formula; symmetry; case; method; remark; result; measured
HgCd5S3Te3; P3m1; ε_biax = +2% in the (11-20) plane; Stillinger-Weber (force field); -; atomic volume 29.8 Å³/atom; -
HfSi (hafnium monosilicide); Cmmm; cell parameters taken from TiSi; PBE; -; lowest Γ-point phonon frequency excluding acoustic modes (imaginary reported as negative) 166.7 1/cm; -
ordered Ge1.5Si1.5N4; P-6; ε_biax = +3% in the (0001) plane; PET-OMAD-S (machine-learned potential); -; "E_strain 27.86 meV/atom; mean in-plane stress σ∥ (positive = tensile) 12.65 GPa"; -
CuPt-ordered In0.5Ga0.5Sb; -; under an applied pressure of 1 GPa; PET-OMAD-S+D3(BJ) (machine-learned potential); -; atomic volume 29.8 Å³/atom; -
Pb4SSeTe2; Pmm2; ε_biax = +0.8% in the (001) plane; GFN1-xTB (tight binding); -; atomic volume 27.5 Å³/atom; -
cadmium scandium oxide (CdSc2O4); Fd-3m; cell parameters taken from CdIn2O4; SevenNet-0+D3(BJ) (machine-learned potential); -; "shear modulus (VRH average) 52.41 GPa; VRH Young's modulus 134.3 GPa; stiffness matrix element C11 153.3 GPa; stiffness matrix element C12 76.58 GPa; stiffness matrix element C44 64.60 GPa; Poisson's ratio (Voigt–Reuss–Hill average) 0.281"; -
B20 manganese monosilicide; -; ε_biax = -0.75% in the (001) plane; LDA; -; magnetic moment per atom 0.34 Bohr magnetons per atom; "unstrained MnSi (B20, P213): saturation moment per atom = 0.2 μB (spontaneous moment per Mn; helimagnetic in zero field)"
CoPd; R-3m; +1.5% biaxial strain in the (10-10) plane, other dimensions held; WC; -; magnetic moment per atom 1.10 Bohr magnetons per atom; unstrained CoPd (Fm-3m): saturation moment per atom = 1.16 μB (extrapolated to 0 K and infinite field, magnetic induction)
CdSe; Fm-3m; started as Pmmn; LDA; -; atomic volume 21.4 Å³/atom; CdSe (P63mc): volume = 28.05 Å³/atom (diffraction)
NiO (nickel oxide); -; nanosheet; HSE06; doubtful: this k-mesh is coarse for a metal; WF 5.09 eV; -
fluorite-type nickel disilicide; -; -; SevenNet-l3i5 (machine-learned potential); -; "shear modulus (VRH average) 17.16 GPa; VRH Young's modulus 49.65 GPa; stiffness matrix element C11 169.8 GPa; stiffness matrix element C12 147.6 GPa; stiffness matrix element C44 22.97 GPa"; -
FeRuCS; Pmn21; -; PBEsol; -; heat of formation 0.19 eV/atom; -
intermetallic AgPb3; Pm-3m; -; r²SCAN; -; density of states N(E) averaged over approximately EF ± 0.2 eV 0.568 states/eV per atom; -
GeSi3; R3m; +0.75% biaxial strain in the (0001) plane; SevenNet-l3i5 (machine-learned potential); -; atomic volume 21.4 Å³/atom; -
niobium tungsten silicide (NbWSi4); C2/m; ε_biax = -3% in the (001) plane; CHGNet 0.3.0 (machine-learned potential); -; atomic volume 14.2 Å³/atom; -
intermetallic TbYNi4; F-43m; -; PET-OMat-S (machine-learned potential); -; atomic volume 15.3 Å³/atom; -
sulvanite-type copper tantalum selenide; -; uniaxial strain ε = +0.8% along [111]; PET-OMat-S (machine-learned potential); -; atomic volume 23.4 Å³/atom; -
K2NiF4-type barium orthostannate; -; ε_biax = +1.5% in the (001) plane; rigid-ion Morse (force field); -; "E_strain 4.656 meV/atom; mean in-plane stress σ∥ (positive = tensile) 2.934 GPa"; -
lithium tantalum vanadium nitride (Li2TaVN4); C2/m; cell parameters taken from Li2TaNbN4; LDA; doubtful: the gap is so narrow that the bands may be crossed or inverted; theoretical electronic band gap 0.06 eV; -
intermetallic Li2Ag4ZnPb; R-3m; ε_biax = -2.4% in the (0001) plane; PBE; -; "lattice constant a 4.514 Å; unit cell dimension c 23.80 Å; density 8.515 g/cc; average distance from each atom to its closest neighbor 2.715 Å; shortest Zn–neighbor distance in the first coordination shell 2.645 Å; largest Zn–ligand distance in the first coordination shell 2.736 Å"; -
copper tin oxide (CuSn3O4); -; nanosheet, in-plane uniaxial ε = +6%, ⊥ shortest lattice translation; PBEsol; -; theoretical electronic band gap 0.00 eV; -
AlBN2; Imm2; -; r2SCAN+D3(BJ); -; atomic volume 9.5 Å³/atom; -
chalcopyrite silver gallium selenide; -; ε_biax = -3.6% in the (001) plane; PBEsol; -; atomic volume 23.7 Å³/atom; unstrained AgGaSe2 (I-42d): volume = 24.26 Å³/atom (diffraction)
tantalum niobium carbide (Ta4Nb3C7); R-3m; -; PBE; doubtful: it includes the strain energy of another functional's geometry; heat of formation -0.67 eV/atom; -